Calculated properties

| crystal | space group | case | method | remark | atomic volume [Å³/atom] | observed |
|---|---|---|---|---|---|---|
| rock-salt GeSe | Fm-3m | at 1 GPa | MACE-MPA-0 (machine-learned potential) | - | 22.3 | GeSe (Pnma) at ambient pressure: volume 22.57 Å³/atom (diffraction) |
| Ni3Te2 | P2_1/m, #11 | (001)-plane biaxial strain: +0.5% | PET-MAD-S 1.6 (machine-learned potential) | - | 17.3 | unstrained Ni3Te2 (P21/m): volume 17.41 Å³/atom (diffraction) |
| Nb3S8W | P-6m2, #187 | (0001)-plane biaxial strain: -1% | GFN1-xTB (tight binding) | - | 16.2 | - |
| chalcopyrite copper gallium disulfide | - | - | DFT-PBEsol | - | 18.3 | volume 18.75 Å³/atom (diffraction) |
| KLaTi2O6 | P4/mmm | - | DFT-PBEsol | - | 11.8 | - |
| BaO6PbTi2 | Pmm2, #25 | (100)-plane biaxial strain: +1.5% | DFT-r2SCAN | doubtful: it relaxed to a cell whose proportions differ from the given one's by over 8% | 13.2 | - |
| Au5Bi | R32 | +1.6% uniaxial strain along [1-100] | PET-MAD-S 1.6 (machine-learned potential) | - | 19.5 | - |
| GdScSi4 | I-4m2, #119 | - | DFT-PBEsol | - | 17.9 | - |
| TiWO2 | P-6 | - | PET-OMat-S (machine-learned potential) | - | 11.7 | - |
| TiTaAl4 | Amm2 | - | PET-OMAD-S (machine-learned potential) | - | 15.6 | - |
| Si6TaTiV | P2, #3 | +1% uniaxial strain parallel to [010] | PET-MAD-S 1.6 (machine-learned potential) | - | 13.6 | - |
| cubic perovskite MoO3Pb | - | under an applied pressure of 2 GPa | r2SCAN+rVV10 | - | 12.6 | - |
| YScGaN3 | P3m1 | - | DFT (LDA) | - | 11.3 | - |
| ceria (cerium(IV) oxide) | Fm-3m, #225 | - | CHGNet 0.3.0 (machine-learned potential) | - | 13.6 | volume 13.19 Å³/atom (295 K, diffraction) |
| AlC2GeSc4 | P-6m2, #187 | -3% uniaxial strain parallel to [0001] | PET-OMat-S (machine-learned potential) | - | 17.0 | - |
| AlLuO6Sc2 | P-6m2, #187 | - | SCAN | - | 11.9 | - |